Simulation summary

## SrAl₂B₂Se₇ (R32)
MACE-MPA-0 (machine-learned potential) results
volume: 31.4 Å^3/atom

## Na₂PdC₂ (P3̄m1)
HSE06@PBE results
theoretical lowest direct band-gap energy E_dir: 1.740 eV
experimental value: smallest direct gap = 2.09 eV (powder, diffuse reflectance)

## C40 CrSi2 (P6222)
PW91 results
volume: 12.0 Å^3/atom
experimental value: volume = 12.02 Å³/atom (diffraction)

## NbW₂MoSe₈ (P6̄m2), -1.5% biaxial strain in the (0001) plane
PBE+D3(BJ) results
unit cell dimension a: 3.264 Å
c-axis length: 25.54 Å
crystallographic density D_x: 8.372 g/cm^3
mean NN distance: 2.539 Å
shortest Se–neighbor distance in the first coordination shell: 2.525 Å
distance from Se to its farthest first-shell neighbor: 2.566 Å

## In₂GaAlSb₄ (Pmm2)
GGA-PBEsol results
volume: 31.7 Å^3/atom

## NiZrF₆ (Fm3̄m)
B3LYP results
net magnetization: 0.25 μ_B/atom

## ScInN₂ (P4/mmm)
GGA-PBE results
G_Hill: 111.7 GPa
Young's modulus E in the Hill approximation: 276.9 GPa
single-crystal elastic constant C11: 355.5 GPa
single-crystal elastic constant C12: 66.99 GPa
single-crystal elastic constant C13: 120.0 GPa

## Li₂CdPb (Fm3̄m)
r²SCAN results
formation energy per atom: -0.29 eV/atom